Calculated properties

ordered WSe$_{1.5}$Te$_{0.5}$ (P3m1), antimony dopant on a tellurium site, 1 in 4; PBE+D3(BJ) (remark: doubtful: the moment doesn't fit the electron count, so bands are partly filled on this k-mesh); total spin magnetic moment of the cell 0.619 μ_B; largest local magnetic moment (spin contribution) 0.071 μ_B
Na2LiGa3S3Se3 (P31m), (10-10) surface, 16.7 Å film; PBE (remark: doubtful: the cells may differ in a second way, such as a distortion that only some of them made, so their differences needn't come from the stated change); average nearest-neighbor distance 2.426 Å; vertical distance between the film's topmost and bottommost nuclei 21.05 Å; separation of the closest pair of atoms 2.208 Å
Cu6PAs (P4/mmm); PBEsol; a-axis length 3.647 Å; c-axis lattice parameter 7.267 Å
FeMo$_{3}$ (Fm$\bar{3}$m); SevenNet-0 (machine-learned potential); formation energy per atom 0.1 eV/atom
In2Ga3AlSb6 (P3m1), neutral In vacancy (site 1 of 2), 36-atom cell; HSE06; calculated energy gap between occupied and unoccupied states 0.000 eV
Lu2Zn17 (R-3m); r²SCAN; mean density of states in a window of roughly ±0.4 eV centred on E$_{F}$ 0.211 states/eV per atom
ordered Ge$_{0.375}$Si$_{0.625}$ (P3m1), neutral germanium vacancy defect (site 1 of 3), 32-atom cell; PBE; avg. 1NN radial relaxation around the defect (+ outward, − inward) -0.169 Å; largest atomic shift in the host crystal 0.196 Å
A15 SiV$_{3}$, neutral silicon-on-vanadium antisite, 32-atom cell; PBEsol (remark: doubtful: the average over energy may be far from the value at the Fermi level itself, and can even change the other way); mean density of states in a window of roughly ±0.4 eV centred on E$_{F}$ 1.005 states/eV per atom
LaNaNi$_{4}$Si$_{2}$ (P$\bar{6}$m2), neutral interstitial sodium, 32-atom cell, from the pure elements; PBEsol; energy of formation 0.2 eV
AgInTeSe (Pmm2); PBEsol; V/N 30 Å³/atom
ordered InAl$_{0.5}$Ga$_{0.5}$S$_{3}$ (R3); r²SCAN (remark: doubtful: it includes the strain energy of another functional's geometry); energy of mixing ΔE$_{mix}$ (reference states: InGaS$_{3}$ and InAlS$_{3}$, both in space group R32) -0.538 meV atom⁻¹
Ru2Pt (Immm), (001) surface, 4.1 Å film; PBE (remark: doubtful: it includes the strain energy of another functional's geometry); γ$_{surf}$ 3.0 J m⁻²
OZn (F$\bar{4}$3m); AM05; V/N 12 Å³/atom [measured: OZn (P63mc): volume = 11.90 Å³/atom (293 K, diffraction)]
O$_{3}$Y$_{2}$(010) (Pccn), 18.2 Å film; rSCAN; ionization energy 4.0 eV
C$_{2}$N$_{3}$Zr$_{5}$ (R$\bar{3}$m), hafnium dopant on a zirconium site (site 3 of 3), 20% Hf; PBE; mean density of states in a window of roughly ±0.4 eV centred on E$_{F}$ 0.252 states/eV per atom
low quartz (O$_{2}$Si), (0001) surface plane, 5.5 Å film; PBE; electron affinity χ 4.9 eV [measured: O2Si (phase not stated): electron affinity = 0.9 eV]
orthorhombic GeMgN$_{2}$(100), 13.7 Å film; PBEsol+D3(BJ) (remark: doubtful: it includes the strain energy of another functional's geometry); γ$_{surf}$ 2.2 J m⁻²
LiGaCl4 (C2/m), sheet, 2 layers; r2SCAN+rVV10; ionization energy 8.1 eV
As$_{2}$MgSi (Pna2$_{1}$); HSE06@PBE; calculated bandgap 2.0 eV [measured: As2MgSi (I-42d): band gap = 1.83 eV]
As$_{2}$LiSn$_{2}$ (R$\bar{3}$m); r²SCAN; mean density of states in a window of roughly ±0.2 eV centred on E$_{F}$ 0.289 states/eV per atom
HfTiN2 (P4/mmm), C substituting for N (next to 2 Hf and 4 Ti), 12.5% C; PBEsol; a-axis length 3.102 Å; c-axis lattice parameter 4.382 Å; mean dopant–neighbour distance over the 6 closest atoms 2.152 Å; volume change per atom 0.902 %
WS2 (P63/mmc), P substituting for S, 1 in 16; LDA (remark: doubtful: it includes the strain energy of another functional's geometry); substitutional energy 1.9 eV
FePS$_{3}$ (C2/m), 2D sheet, 2 layers; rev-vdW-DF2; magnetic moment 0.7 Bohr magnetons per atom
2H-SSeW, 2D sheet, 1 layer; PBE+D3(BJ); formation energy per atom -0.6 eV/atom
MoS$_{2}$Te$_{2}$Ti (P3m1), neutral molybdenum-on-tellurium antisite (next to 3 Mo), 24-atom cell, from the pure elements; LDA (remark: doubtful: it includes the strain energy of another functional's geometry); energy of formation 4.5 eV
SnCuO2 (P4mm); PBE+D3; mean density of states in a window of roughly ±0.2 eV centred on E$_{F}$ 0.382 states/eV per atom; mean Fermi speed 3.648 10⁵ m/s
AsGa$_{3}$N$_{2}$(110) (Cmc2$_{1}$), 10.3 Å film; LDA; ionization energy 5.6 eV
CoAg (R-3m); MACE-MPA-0 (machine-learned potential); V/N 15 Å³/atom
Al5PAs4 (Cm), Ge substituting for Al (site 1 of 5), 1 in 15; PBE; a-axis length 6.989 Å; b-axis lattice constant 4.028 Å; c-axis lattice parameter 16.62 Å; mean dopant–neighbour distance over the 4 closest atoms 2.553 Å; volume change per atom 0.822 %
ordered Hf$_{0.5}$Ti$_{0.5}$Si(010) (Pmc2$_{1}$), 15.3 Å film; PET-OMat-S (machine-learned potential); γ$_{surf}$ 2.2 J m⁻²
ordered Sc$_{0.75}$In$_{0.25}$N(11$\bar{2}$0) (R$\bar{3}$m), 6.5 Å film; optB88-vdW; calculated smallest direct gap 1.078 eV
TaMo2CrN4 (P-6m2), neutral Ta vacancy, 32-atom cell, from the pure elements; LDA (remark: doubtful: it includes the strain energy of another functional's geometry); energy of formation 3.7 eV